Rh2IrCu3 (Amm2) | r2SCAN+SOC | density of electronic states g(E) within roughly 0.4 eV on either side of the Fermi level 1.034 states/eV per atom
HgSc2Se2Te2 (C2), in the HgGa2Se2Te2 lattice | HSE06 hybrid DFT | lowest Γ-point phonon frequency excluding acoustic modes (imaginary reported as negative) 25.59 cm⁻¹
hexagonal Na3Sb, under 2 GPa pressure | CHGNet 0.3.0 (machine-learned potential) | average volume per atom 27 Å3/atom [experiment: Na3Sb (P63/mmc) at ambient pressure: volume = 29.48 Å³/atom (diffraction)]
Na2AcYS4 (P2/m) | DFT (PBEsol) | bulk modulus B_0 42 GPa
Y2O3 (R-3c) | PET-OMAD-S (machine-learned potential) | elastic stiffness c44 98.77 GPa | highest Gamma-point phonon wavenumber of the calculated cell 573.9 cm⁻¹ | ν_VRH 0.258 | polycrystalline longitudinal sound velocity 6.979 km s⁻¹ | transverse sound velocity v_t of the polycrystalline aggregate 3.988 km s⁻¹ | Θ_D (elastic) 544.1 K [experiment: Y2O3 (Ia-3): Poisson's ratio = 0.3, longitudinal speed of sound = 6.88 km/s (at room temperature, by a pulse-echo method, on a polycrystal); Y2O3 (bixbyite, Ia-3): Debye temperature = 460 K; Y2O3 (cubic, Ia-3): transverse speed of sound = 3.609 km/s (polycrystal, 298 K, resonance)]
Mo2RuRh3Si2 (I4mm) | DFT (PBEsol) | computed band gap E_g 0.0 eV
Eu2Cu2SiGe (P-6m2) | PBEsol+SOC | computed band gap E_g 0.0 eV
Pb2IrRhN2 (Pmmm) | rMS-RPBEl | ΔH_f 0.6 eV per atom
Ti3Mo3N4 (P4mm) | PET-OMat-S (machine-learned potential) (remark: without LO-TO splitting) | highest-frequency Γ mode without LO–TO splitting 591 cm⁻¹
MoPdGeSi (Pmn2_1) | r2SCAN meta-GGA | lowest Γ-point phonon frequency excluding acoustic modes (imaginary reported as negative) 106.8 cm⁻¹
Pb3Sn3SeS5 (Cm) | r2SCANh | computed minimum direct band gap 1.318 eV
Cd2MnI5Cl (Cm), uniaxial strain ε = -3% along [100] | HSE06 hybrid DFT | magnetic moment per atom 0.6 Bohr magnetons per atom
Ni2Ge (P6_3/mmc), -1% equibiaxial strain in (0001) | DFT (PBEsol) (remark: without LO-TO splitting) | highest-frequency Γ mode without LO–TO splitting 316 cm⁻¹
Cu2In2Sn (P-3m1), in the Rh2In2Sn lattice | HSE06 hybrid DFT | density of electronic states g(E) within roughly 0.2 eV on either side of the Fermi level 0.280 states/eV per atom
Gd2Si2O7 (C2/m), -0.75% equibiaxial strain in (100) | DFT (PBEsol) | cell length a 6.982 Å | lattice parameter b 9.016 Å | cell length c 4.714 Å | density ρ 5.506 g/cc | mean nearest-neighbor separation 1.750 Å | minimum first-shell distance around O 1.628 Å [experiment: unstrained Gd2Si2O7 (phase not stated): density = 5.34 g/cm³]
Cr5S4 (I4/m), in the V5S4 lattice | r2SCAN meta-GGA (remark: doubtful) | lowest Γ-point phonon frequency excluding acoustic modes (imaginary reported as negative) -52.39 cm⁻¹
CsAgTe (P63/mmc) | WC | hole conductivity effective mass (directional harmonic mean) 0.126 mₑ
Sc2PBi (P6_3/mmc), (11-20) biaxial strain, ε_∥ = +1.5%, ε_⊥ = 0 | r2SCAN meta-GGA | mean nearest-neighbor separation 2.780 Å | minimum first-shell distance around Bi 3.033 Å | longest Bi–X distance (X = first-shell neighbor) 3.036 Å
KBr2 (C2/m), +4.5% equibiaxial strain in (100) | DFT (PBEsol) | average volume per atom 41 Å3/atom
SrCaMg4In2Sn2 (Amm2) | DFT (PBEsol) (remark: without LO-TO splitting) | highest-frequency Γ mode without LO–TO splitting 256 cm⁻¹
YWN3 (R3c), at 5 GPa | r2SCAN meta-GGA | cell length a 5.515 Å | cell length c 13.55 Å | density ρ 8.783 g/cc | mean nearest-neighbor separation 1.966 Å | minimum first-shell distance around N 1.874 Å | longest N–X distance (X = first-shell neighbor) 1.874 Å
W2Nb4C5Si (P3m1) | r2SCAN meta-GGA | ΔH_f -0.2 eV per atom
In3GaN3Sb (Pmm2) | r2SCAN meta-GGA | density of electronic states g(E) within roughly 0.2 eV on either side of the Fermi level 0.130 states/eV per atom
BaPd3Au2 (P6/mmm) | r2SCAN meta-GGA | density of electronic states g(E) within roughly 0.2 eV on either side of the Fermi level 0.575 states/eV per atom | directionally averaged bare plasma frequency 3.749 eV | Drude plasma frequency for light polarized in the basal plane 2.934 eV | bare c-axis plasma frequency ω_p,c 4.996 eV | direction-averaged ρλ 21.68 10⁻¹⁶ Ω m² | bulk resistivity × MFP, basal plane 27.60 10⁻¹⁶ Ω m²
TiTa4NbC6 (P3m1) | optB88-vdW | density of electronic states g(E) within roughly 0.4 eV on either side of the Fermi level 0.322 states/eV per atom
Cu2ZrP2 (P-3m1) | WC | ΔH_f -0.7 eV per atom
NiIn2 (I4/mcm) | optB86b-vdW | ΔH_f -0.1 eV per atom
NaPt2Te3 (R-3m) | GW (G₀W₀@HSE06) | computed band gap E_g 1.0 eV
CdZr2N (R3m) | PET-OMat-S (machine-learned potential) | average volume per atom 18 Å3/atom
In3AlAs2Sb2 (Cmm2) | HSE06 hybrid DFT (remark: without LO-TO splitting) | highest-frequency Γ mode without LO–TO splitting 311 cm⁻¹
TaCdI4 (C2/m) | r2SCAN+D3(BJ) | density of electronic states g(E) within roughly 0.2 eV on either side of the Fermi level 0.626 states/eV per atom
TlInH2S2 (P-1) | SOGGA (remark: doubtful: it includes the strain energy of another functional's geometry) | ΔH_f -0.2 eV per atom